LDA run on Li6TaNbO16 [#5] (remark: doubtful: it includes the strain energy of another functional's geometry) finished: formation energy = -1.65 eV per atom
GGA-PBE run on Pb2STe [#156] (remark: doubtful: it includes the strain energy of another functional's geometry) finished: formation energy = -0.39 eV per atom
MACE-MPA-0 (machine-learned potential) run on HgMg2S3 [#186] finished: formation energy = -0.98 eV per atom
PBE+D3(BJ) run on NbMo3Te8 [#6] finished: formation energy = -0.30 eV per atom
rSCAN run on HfZrCN [#156] finished: formation energy = -0.99 eV per atom
LDA run on Ba2TiNbTe6 [P-3m1] (remark: doubtful: it includes the strain energy of another functional's geometry) finished: formation energy = -1.03 eV per atom
rSCAN run on TiCrN2 [#164] (remark: doubtful: it includes the strain energy of another functional's geometry) finished: formation energy = -1.35 eV per atom
r2SCAN+rVV10 run on Ge2SbAsTe5 [P3m1] (remark: doubtful: it includes the strain energy of another functional's geometry) finished: formation energy = -0.04 eV per atom
SevenNet-0 (machine-learned potential) run on SrCaTi2O6 [#225] finished: formation energy = -3.15 eV per atom
MS2 run on Nb3Sn [Pm-3m] finished: formation energy = -0.19 eV per atom; vs expt.: NbSn0.3333 (alloy, Pm-3n): formation enthalpy = -21.59 kJ/mol, or -0.1678 eV/atom (298 K, Knudsen effusion mass spectrometry at high temperature)
PBE+D3(BJ) run on Al2B2N3P [#156] finished: formation energy = -0.36 eV per atom
vdW-DF run on Ge2SSe [#31] finished: formation energy = -0.37 eV per atom
SevenNet-0 (machine-learned potential) run on κ-Co3AlC finished: formation energy = -0.27 eV per atom
PBE+U run on CoTeO2F2 [C2/c] finished: formation energy = -1.92 eV per atom
PET-MAD-S 1.6 (machine-learned potential) run on TiMoN2 [#187] finished: formation energy = -1.15 eV per atom
MACE-MPA-0 (machine-learned potential) run on ScCrGa2 [P4/mmm] (remark: not the ground state) finished: formation energy = -0.22 eV per atom